With r2SCAN, we obtain for Ca6La3SrBa2 (space group I4mm, no. 107) a theoretical energy gap of 0.00 eV.
With LDA, we obtain for Na2N2Cl (space group C2/m, no. 12) a density of electronic states g(E) within roughly 0.4 eV on either side of the Fermi level of 0.414 states/eV per atom.
With LDA, we obtain for GaPtHf (space group P-6m2, no. 187) a ΔH_f of -0.92 eV atom⁻¹.
Calculations on SnIn2Cu3Au3Pd3 (space group P-1, no. 2) with PBEsol yield a ΔH_f of -0.25 eV atom⁻¹.
Calculations on InCuSe2 (space group Pm, no. 6) (P = 0.5 GPa) with PET-OMAD-S+D3(BJ) (machine-learned potential) yield a V/N of 20.7 A^3/atom. When InCuSe2 (I-42d) at ambient pressure is measured, the volume is 24.29 Å³/atom (diffraction).
Calculations on Ca5SrTe6 (space group C2/m, no. 12) with PBEsol yield a lowest optical phonon frequency at Γ (imaginary shown as negative) of 66.79 cm^-1, a mean electronic dielectric constant ε_∞ of 6.755 and an orientationally averaged refractive index in the long-wavelength limit of 2.599.
Calculations on TaAlSr2O6 (space group Fm-3m, no. 225) (cell parameters taken from Ba2AlTaO6) with r2SCAN+D3(BJ) yield a static k value of 34.9. In experiments on unstrained TaAlSr2O6 (Fm-3m), the static permittivity is 12.
With r2SCAN, we obtain for MgSbSe2I (space group C2/m, no. 12) (ε = +1.6% along [100], all other strain components zero) an E_strained − E_unstrained of 1.022 meV per atom and a longitudinal stress in uniaxial tension (+) or compression (−) of 0.702 GPa.
Calculations on Al3Co2Ag (space group P4/mmm, no. 123) with PBEsol yield a bulk elastic modulus of 151 GPa.
With PBEsol, we obtain for Mg4CdZnO6 (space group Pm) a VRH shear modulus G of 27.52 GPa, a Young's modulus (Voigt–Reuss–Hill average) of 75.39 GPa, a maximum phonon frequency at Γ (simulation cell) of 674.2 cm^-1, a mixing energy relative to Mg5ZnO6 and Cd5ZnO6 in the P-4m2 structure of 8.428 meV per atom, a Poisson's ratio from the Hill-averaged bulk and shear moduli of 0.370 and an aggregate compressional wave velocity V_P of 6.301 km s⁻¹.
With r2SCAN, we obtain for Ag3SbS2Te2 (space group C2, no. 5) (remark: without LO-TO splitting) a maximum zone-center phonon frequency (no LO-TO splitting) of 317 cm^-1.
With PBEsol, we obtain for MgK2H3F (space group Immm, no. 71) a lowest optical phonon frequency at Γ (imaginary shown as negative) of 109.1 cm^-1, a mean electronic dielectric constant ε_∞ of 2.864 and an orientationally averaged refractive index in the long-wavelength limit of 1.692.